Simulation summary

4H-ZnS
functional: vdW-DF-C09
V/N: 20 Å3/atom
expt.: volume = 19.81 Å³/atom (4-layer polytype, diffraction)